Within HSE, In2BrCl [Amm2] is found to have a calculated least direct gap of 1.69 eV and a calculated band gap with spin-orbit coupling of 1.23 eV.
Within r²SCAN, Hf2BSb [No. 194] is found to have a net moment of 0.00 μB per atom.
Within r2SCAN+rVV10 with HSE06 band edges, the 4H SiC (11-20)/AlN (11-20) (P6_3mc) interface is found to have a valence offset (film less substrate) of 2.00 eV and a conduction offset (film less substrate) of -0.502 eV.
Within r2SCAN+rVV10, Pt (100) (Fm-3m)/Bi2GeO5 (110) (Cmc2_1) is found to have a shortest distance across of 2.10 Å and an interface dipole of 1.54 eV.
the CdF2 (110) (Fm-3m)/TiO2 (101) (I4_1/amd) interface was studied in r2SCAN+rVV10 with HSE06 band edges, where its valence offset (film less substrate) equals -1.79 eV and its conduction offset (film less substrate) equals -0.153 eV.
Within r2SCAN+rVV10, SrMg (110) (Pm-3m)/V (110) (Im-3m) is found to have a work of separation of 2.21 J/m², a shortest distance across of 2.94 Å and a contact potential of -2.08 eV.
Within a dielectric-dependent hybrid+SOC, the junction between β-Al0.25In0.25Ga1.5O3 and β-Al1.25In0.25Ga0.5O3 (substrate: β-AlIn0.5Ga0.5O3(−201)) (remark: this method failed a lab check: barrier for holes) is found to have a hole barrier from the first layer into the second of 0.280 eV.
Cmme Pb2OClF(010) on F-43m AlP(110) was studied in r2SCAN+rVV10, where its work of separation equals 0.724 J/m², its shortest distance across equals 2.30 Å and its interface dipole equals -0.464 eV.
Within r2SCAN+rVV10 with HSE06 band edges, the CdTe (110) (F-43m)/InI (010) (Cmcm) interface, fit 2 is found to have a valence offset (film less substrate) of -0.552 eV and a conduction offset (film less substrate) of -0.677 eV.
the Ag3PO4 (100) (P-43n)/Ar (100) (Fm-3m) interface was studied in r2SCAN+rVV10 with HSE06 band edges, where its valence offset (film less substrate) equals 4.61 eV and its conduction offset (film less substrate) equals -4.03 eV.
Li3Sb (111) (Fm-3m)/SrMg2Bi2 (0001) (P-3m1) was studied in r2SCAN+rVV10, where its work of separation equals 1.19 J/m², its shortest distance across equals 2.84 Å and its interface dipole equals -0.689 eV.
Within r2SCAN+rVV10, YGe3 (001) (Cmcm)/MgO (100) (Fm-3m) (remark: this method failed a lab check: work of separation) is found to have a work of separation of 0.731 J/m².
MoO2 (100) (P4_2/mnm)/Cu2CdSnS4 (103) (I-42m) was studied in r2SCAN+rVV10, where its shortest distance across equals 2.04 Å and its interface dipole equals 0.869 eV.
Within HSE06+SOC, the junction between In0.1875Ga0.8125As0.625Sb0.375 and In0.0625Al0.9375As (substrate: InP(001)) is found to have an electron barrier from the first layer into the second of 0.361 eV, a hole barrier from the first layer into the second of 0.747 eV, a calculated first layer's gap of 0.552 eV and a calculated second layer's gap of 1.66 eV.
Within HSE06+SOC, the junction between GaAs0.5625Sb0.4375 and AlAs (substrate: GaAs(001)) is found to have an electron barrier from the first layer into the second of -0.0893 eV, a hole barrier from the first layer into the second of 1.20 eV, a calculated first layer's gap of 0.866 eV and a calculated second layer's gap of 1.97 eV.
the ZnF2 (110) (P4_2/mnm)/HfS2 (0001) (P-3m1) interface, fit 2 was studied in r2SCAN+rVV10 with HSE06 band edges, where its valence offset (film less substrate) equals -3.40 eV and its conduction offset (film less substrate) equals 0.905 eV.
the interface between Er and Ga2AsSb (110) was studied in r2SCAN with HSE06 band edges (remark: this method failed a lab check: a barrier's change between two contacts on one III–V crystal; this method failed a lab check: a barrier's change between two nitrides or other such compounds on Si or Ge; 4f levels left out), where its electron barrier equals 0.0453 eV and its hole barrier equals 0.366 eV.
DyB2C [No. 135] was studied in r²SCAN, where its energy given off on taking up solid Al equals 0.36 eV per Al atom and its mass that the first step takes up as Al equals 18.3 %.
A (01-1)-oriented surface of NbW9 [No. 2] was studied in r²SCAN, where its work function equals 4.01 eV.
GaSb (110) (F-43m)/LaAlO3 (11-20) (R-3c) was studied in r2SCAN+rVV10, where its work of separation equals 0.734 J/m², its shortest distance across equals 1.94 Å and its interface dipole equals 0.912 eV.
Cmcm YGe3(010) on F-43m BN(100) was studied in r2SCAN+rVV10, where its shortest distance across equals 2.15 Å and its interface dipole equals -3.87 eV.
HfO2 (100) (P4_2/nmc)/GeO2 (110) (P4_2/mnm) was studied in r2SCAN+rVV10, where its work of separation equals 1.62 J/m², its shortest distance across equals 1.79 Å and its interface dipole equals -2.82 eV.
the junction between AlP and In0.5Al0.25Ga0.25P (substrate: GaAs(001)) was studied in HSE06+SOC, where its hole barrier from the first layer into the second equals -0.261 eV and its calculated first layer's gap equals 1.89 eV.
The (106) surface of Ta3CoB5 [Amm2] was studied in r²SCAN, where its surface energy equals 2.51 J/m².
Within r2SCAN+rVV10, P42/mnm RuO2(100) on Fm-3m LaMg3(110) is found to have a work of separation of 4.54 J/m², a shortest distance across of 1.93 Å and a contact potential of 2.22 eV.
Within r2SCAN+rVV10, Sr3GeO (010) (Pnma)/Nb2O5 (111) (C2/c) is found to have a work of separation of 1.91 J/m², a shortest distance across of 1.83 Å and an interface dipole of -1.79 eV.
Within r²SCAN, a film of Au3Ru on Al2O3 (remark: a learned potential made the glass; this method failed a lab check: effective work function on HfO₂) is found to have an effective work function of 4.93 eV.
When CaSnO3 (Pnma) is measured, the band gap is 4.6 eV (powder, diffuse reflectance). CaSnO3 [Pnma] was studied in G0W0 with spin-orbit coupling, where its calculated band gap equals 4.78 eV.
Within r2SCAN+rVV10 with HSE06 band edges, IrO2 (100) (P4_2/mnm)/Ca3WO6 (010) (P2_1/c) (remark: this method failed a lab check: a barrier's change between two metals on one substrate) is found to have an electron barrier of 1.32 eV and a hole barrier of 3.30 eV.
Within r2SCAN+rVV10 with HSE06 band edges, monolayer WS2 on NbN(100) (remark: this method failed a lab check: a barrier's change between two contacts, against spectra) is found to have an electron barrier of 0.251 eV and a hole barrier of 1.82 eV.
Within r2SCAN+rVV10, YZn (110) (Pm-3m)/BeS (110) (F-43m) (remark: this method failed a lab check: work of separation) is found to have a work of separation of 1.44 J/m².
Fm-3m NaI(110) on Im-3 IrP3(110) was studied in r2SCAN+rVV10 with HSE06 band edges, where its valence offset (film less substrate) equals -2.86 eV and its conduction offset (film less substrate) equals 0.911 eV.